Calculations on Na$_{2}$NiSnO$_{4}$ (space group P2/m) with r2SCAN+U yield a phonon mean free path at 50% cumulative lattice thermal conductivity at 300 K (BTE, r2SCAN+U) of 25.1 nm and a relative weight of four-phonon processes in the scattering of heat-conducting phonons at 300 K (r2SCAN+U Boltzmann transport) of 7.3 %.
Calculations on WSi2As2P2 (space group R3m) with rev-vdW-DF2 yield a mass per unit volume of 5.36 g/cc and an energy relative to competing phases of 52 meV per atom.
With r2SCAN+rVV10, we obtain for Ca$_{2}$GeSe$_{3}$ (space group P$\bar{3}$m1) a bulk modulus B$_{0}$ of 57 GPa.
Calculations on monoclinic ZnSiO$_{3}$ pyroxene with r²SCAN (remark: without LO-TO splitting) yield a top zone-centre optical mode of 1066 cm⁻¹.
With r2SCAN with independent particles and HSE06's gap, where absorption reaches 1 per μm, we obtain for CuSbTeSe (space group P6$_{3}$mc) (remark: by direct transitions alone, 0.15 eV above the indirect gap) an optical absorption edge taken at α = 1 μm⁻¹ of 1.25 eV.
Calculations on the (21-31) surface of La3Cu3BiAs3 (space group R3c) with r²SCAN yield a γ$_{surf}$ of 0.91 J/m^2.
With HSE, we obtain for SrMgBiH (space group P4/nmm) a highest zone-centre vibrational wavenumber from HSE06, excluding the LO shift of 777 cm⁻¹, a HSE06 I$_{IR}$ of the most intense line of 3201 km/mol per formula unit, a total IR intensity per unit volume (HSE06) of 70.93 km/mol per Å³ and a HSE06 intensity of the strongest IR band as a share of the total IR intensity of 47 %.
With r2SCAN+rVV10, we obtain for a (10$\bar{1}$3) slab of DyMg$_{2}$S$_{3}$ (space group P$\bar{3}$m1) a γ$_{surf}$ of 0.86 J/m^2.
Calculations on LiBC (space group R3m) with vdW-DF3-opt2 yield a ΔE$_{f}$ of -0.38 eV per atom.
Calculations on RuVO$_{4}$ (space group P2$_{1}$/c) (double counting: following, bands: r2scan, kelvin: 600) with r2SCAN+DMFT at 600 K (remark: with mostly assumed scattering) yield a κ$_{e}$(600 K) from paramagnetic DMFT of 3.8 W m-1 K-1.
With r²SCAN, we obtain for LuBiTeO6 (space group P212121) a bulk modulus B$_{0}$ of 135 GPa.
With r²SCAN, we obtain for Al$_{5}$SiP$_{4}$ (space group R3m) a net magnetization of 0.00 μB/atom.
With r²SCAN, we obtain for Rb$_{3}$As$_{9}$P$_{2}$ (space group Pbcn) an ε$_{∞}$ (r2SCAN) of 5.07.
With r²SCAN, we obtain for Bi$_{3}$TiO$_{7}$ (space group C222$_{1}$) (remark: the magnetic order is undecided) a net magnetization of 0.03 μB/atom.
With G0W0@r2SCAN (with r2SCAN's spin-orbit coupling added), we obtain for YI$_{3}$ (space group R$\bar{3}$c) a computed spin-orbit-corrected G0W0 minimum direct gap of 4.27 eV and a computed energy of the minimum direct gap above E$_{g}$ in G₀W₀ with SO coupling of 0.11 eV.
Calculations on BeMo$_{3}$O$_{7}$ (space group P6$_{3}$) with r2SCANh yield a computed bandgap of 1.70 eV.
Calculations on LiCaO (space group P4/nmm) with r²SCAN yield a mass per unit volume of 2.26 g/cc, an energy relative to competing phases of 62 meV per atom, an energy of cohesion of 4.25 eV per atom and a density of states at the Fermi level of 0.15 per eV per atom.
With r2SCAN, with independent particles, we obtain for ScIr$_{3}$H (space group Pm$\bar{3}$m) an extinction coefficient κ of the film at a wavelength of 365 nm of 3.73 and a film RI at 365 nm of 3.69.
With rev-vdW-DF2, we obtain for PdRe$_{2}$O$_{8}$ (space group C222$_{1}$) a mass per unit volume of 5.79 g/cc and an energy relative to competing phases of 34 meV per atom.
With GGA-PBEsol, we obtain for ZrTi (space group Pmma) a minimum plasma frequency over all directions of 3.74 eV, a free-carrier plasma frequency along the direction where it is highest of 3.93 eV, an a-axis plasma frequency of 3.74 eV, a plasma frequency ω$_{p}$ along b of 3.93 eV, an ω$_{p}$,c of 3.76 eV and a root mean square Fermi velocity of 3.33 10⁵ m/s.
Calculations on MgPtGe (space group F$\bar{4}$3m) with GGA-PBEsol yield a V/N of 18.3 Å3/atom.
Calculations on TaPtGa (space group P6$_{3}$/mmc) with r2SCAN, with independent particles yield an extinction coefficient κ of the film at a wavelength of 365 nm of 2.47 and a film RI at 365 nm of 2.49.
Calculations on Cr$_{2}$O$_{3}$ (space group R$\bar{3}$c) with HSE06, on the structure from r2SCAN+U, of the electrons alone, at long wavelengths yield a refractive index from the HSE06 hybrid functional of 2.293 and a birefringence Δn calculated with HSE06 of 0.039. As measured, it has a refractive index of 2.5 (at 589.3 nm, 293 K).
With Boltzmann equation in the hybrid HSE06, we obtain for CaCo$_{2}$O$_{4}$ (space group P2$_{1}$/m) (temperature: 300) an average lattice thermal conductivity at 300 K from the Boltzmann transport equation (HSE06) of 31.75 W m-1 K-1, a κ$_{L}$ along the lowest-κ direction at 300 K (HSE06, BTE) of 15.48 W m-1 K-1, a ratio of largest to smallest principal lattice thermal conductivity at 300 K from the phonon Boltzmann equation at the HSE06 level of 2.72, a mean relative phonon linewidth at 300 K (BTE, HSE06) of 0.49 % and a κ$_{C}$/(κ$_{P}$ + κ$_{C}$) at 300 K (phonon BTE, HSE06) of 1.01 %.
Calculations on a (12$\bar{3}$2) slab of Zr$_{5}$Ti$_{3}$Tc (space group R3) with r²SCAN yield a γ$_{surf}$ of 1.79 J/m^2.
Calculations on Ge3AsO8 (space group Immm) with G0W0@r2SCAN yield a reduction in band dispersion at E$_{F}$ by G₀W₀ corrections to r²SCAN of -4 %, an occupied quasiparticle bandwidth from one-shot GW on r2SCAN of 2.39 eV and a G_0W_0(r²SCAN) QP spectral weight Z at the Fermi energy of 0.58.
With r2SCAN+rVV10, we obtain for the (110) surface of ZnIn2Te4 (space group I-4) (remark: may be polar) a γ$_{surf}$ of 0.54 J/m^2.
With r²SCAN, we obtain for the (211) surface of NdCrB4 (space group Pbam) a work function φ of 3.67 eV.
Calculations on MgSnO$_{2}$F$_{2}$ (space group Pmma) with r²SCAN yield a net magnetization of 0.00 μB/atom.
With r2SCANh, we obtain for romarchite (SnO) a ΔE$_{f}$ of -1.33 eV per atom. Experiment gives it a formation enthalpy of -285.8 kJ/mol (298 K, Barin thermochemical tables).
Calculations on a (0 0 1) slab of MgSb$_{4}$O$_{11}$ (space group C2) with r²SCAN yield a γ$_{surf}$ of 1.67 J/m^2.
Calculations on V$_{6}$GeAs (space group Pm$\bar{3}$) (spin-orbit: if heavy) with linear response in r2SCAN yield a λ of 0.90.